- BaSrZr2O6 (space group P4/mmm, tetragonal): DFT (PBEsol) (remark: doubtful) hole effective mass mh* harmonically averaged over directions 1.213 m_0
- CoNi2Al3 (space group C2/m, monoclinic): DFT (PBEsol) atomic volume 12 Å^3/atom
- B2NP (space group P-3m1): PET-OMat-S (machine-learned potential) frequency of the lowest Γ-point optical mode (negative values denote imaginary frequencies) -609.7 cm^-1
- α-ThSi2-type SrSi2, (001) in-plane biaxial strain of +0.75%: PET-OMAD-S (machine-learned potential) elastic strain energy 0.803 meV per atom, average in-plane stress (tensile positive) 0.769 GPa
- NbAs (space group I4_1md, tetragonal): WC C44 92.01 GPa, Poisson's ratio (Hill) 0.272, polycrystalline longitudinal sound velocity 6.117 km/s, shear sound speed (polycrystalline) 3.423 km/s, Debye temperature derived from elastic moduli 439.3 K [measured: Debye temperature = 450 K (Weyl semimetal phase, single crystal, calorimetric, thermal relaxation calorimetry)]
- MoReS4 (space group P-6m2): PBE+D3(BJ) density 6.682 g/cc, ⟨dNN⟩ 2.399 Å, a 3.140 Å, lattice parameter c 11.95 Å, mean bond length between the S site and its 3 nearest neighbours 2.399 Å
- TlAuSe (space group P4/mmm, tetragonal), under 15 GPa pressure: r2SCAN meta-GGA computed bandgap energy 0.0 eV
- Ga3PAs2 (space group I-4m2): GW (G0W0 from PBE) computed bandgap energy 1.7 eV
- rutile TiO2: revTPSS hole effective mass mh* harmonically averaged over directions 2.646 m_0 [measured: TiO2 (anatase, I41/amd): hole mass = 0.8 m_e]
- MgSiN2 (space group R3m, rhombohedral): DFT (PBE) computed bandgap energy 1.7 eV [measured: MgSiN2 (Pna21): band gap = 5.6 eV (X-ray emission and absorption)]
- BiTeCl (space group P6_3mc, hexagonal), (0001) in-plane biaxial strain of -0.8%: r2SCAN+D3(BJ) elastic strain energy 1.014 meV per atom, average in-plane stress (tensile positive) -0.479 GPa
- AgFeO2 (space group R-3m, rhombohedral), +3% [1-100] uniaxial strain: DFT (PBEsol) ⟨ε⊥⟩ -1.030 %
- TiB (space group Pnma), +4.5% shear strain between [100] and [001]: DFT-LDA computed bandgap energy 0.0 eV [measured: unstrained TiB (Pnma): band gap = 0 eV (a metal, no gap)]
- LiBiTiSnO6 (space group R3, rhombohedral), +2.25% [11-20] uniaxial strain: r2SCAN meta-GGA (remark: doubtful) hole effective mass mh* harmonically averaged over directions 2.695 m_0
- ScTaO4 (space group Cmmm, orthorhombic): DFT (PBE) frequency of the lowest Γ-point optical mode (negative values denote imaginary frequencies) -42.92 cm^-1, direction-averaged optical dielectric constant 5.282, polarization-averaged long-wavelength refractive index 2.298
- Ruddlesden-Popper Sr2HfO4 (space group I4/mmm, tetragonal), (100) in-plane biaxial strain of +1.6%: DFT (PBE) lattice parameter c 13.03 Å, density 6.230 g/cc, ⟨dNN⟩ 2.193 Å, minimum distance from Sr to its nearest neighbors 2.466 Å, longest Sr–X distance (X = first-shell neighbor) 2.466 Å, strain perpendicular to the (100) plane -0.670 %
- Li6PBi (space group P-6m2, hexagonal): PBE+D3(BJ) atomic volume 17 Å^3/atom
- Li2PdH4 (space group I4/mmm), +3% biaxial strain in the (001) plane: r2SCAN meta-GGA computed bandgap energy 1.7 eV
- SiSn (space group Imm2), +1% uniaxial strain along [100]: DFT (PBEsol) atomic volume 27 Å^3/atom
- VCo2NiSi2 (space group Pmn2_1, orthorhombic), under 6 GPa pressure: r2SCAN meta-GGA near-Fermi-level density of states (DOS, window half-width ≈ 0.4 eV) 0.890 states/eV per atom
- E-phase TiNiSi, (010) in-plane biaxial strain of -0.5%: DFT (PBEsol) near-Fermi-level density of states (DOS, window half-width ≈ 0.4 eV) 0.535 states/eV per atom, elastic strain energy 0.696 meV per atom, average in-plane stress (tensile positive) -1.552 GPa
- TaN (space group P6_3mc, hexagonal): DFT (PBEsol) near-Fermi-level density of states (DOS, window half-width ≈ 0.2 eV) 0.214 states/eV per atom
- LaRu2P2 (space group I4/mmm, tetragonal): r2SCAN meta-GGA (remark: doubtful: it includes the strain energy of another functional's geometry) formation energy from the elements -1.1 eV atom⁻¹
- Na2MgSe2 (space group Ibam, orthorhombic), -2.4% [001] uniaxial strain: DFT-LDA elastic strain energy 1.582 meV per atom, axial stress under uniaxial loading (tensile positive) -0.893 GPa
- Sr2PtPd3As4 (space group Cm, monoclinic), (001) in-plane biaxial strain of +1.2%: DFT (PBE) near-Fermi-level density of states (DOS, window half-width ≈ 0.2 eV) 0.439 states/eV per atom, elastic strain energy 2.607 meV per atom, average in-plane stress (tensile positive) 1.662 GPa
- RuNiSi4 (space group P4/mmm, tetragonal): PET-OMat-S (machine-learned potential) isotropic shear modulus μ (Hill approximation) 45.24 GPa, modulus of elasticity (Hill average) 123.5 GPa, C11 218.4 GPa, C12 100.9 GPa, C13 131.8 GPa, C33 207.3 GPa
- CuAlTe2 (space group P3m1, trigonal), (0001) in-plane biaxial strain of -3%: PET-OMAD-S (machine-learned potential) (remark: without LO-TO splitting) top zone-centre optical mode 381 cm^-1
- TiSiN2O (space group Cc, monoclinic), (010) in-plane biaxial strain of +1.2%: B3LYP computed bandgap energy 4.0 eV
- NiCu (space group Pm-3m, cubic), under 12 GPa pressure: DFT (PBE) magnetic moment per atom 0.1 Bohr magnetons per atom
- Ba3CrMn2O9 (space group R3m): PBE+U magnetic moment per atom 0.1 Bohr magnetons per atom
- NiAgIn (space group P3m1, trigonal), +1% [1-100] uniaxial strain: DFT (PBEsol) a 4.454 Å, lattice parameter c 5.524 Å, density 9.947 g/cc, ⟨dNN⟩ 2.673 Å, minimum distance from Ni to its nearest neighbors 2.660 Å, longest Ni–X distance (X = first-shell neighbor) 3.292 Å
- VN (space group P-6m2, hexagonal), lattice fixed to that of NbN: revPBE (remark: doubtful) near-Fermi-level density of states (DOS, window half-width ≈ 0.2 eV) 0.207 states/eV per atom